Simulation summary

1. L12 Fe3Pt(1 1 0) surface, terminated by 2 Fe over FePt: r²SCAN work function 4.01 eV
2. B19 MgCd(1 0 1) surface, terminated by Mg over Cd: r²SCAN work function 3.65 eV
3. Ag3 Bi1 Te4(0 0 1) surface (#12), terminated by a half layer of AgBi over Te: r2SCAN+rVV10 work function 4.63 eV
4. CoSi2 (Cmce), (001) surface, ending in 2 Si over Si: r²SCAN work function 4.77 eV [measured: CoSi2 (Fm-3m): work function = 4.77 eV (photoemission in ultrahigh vacuum)]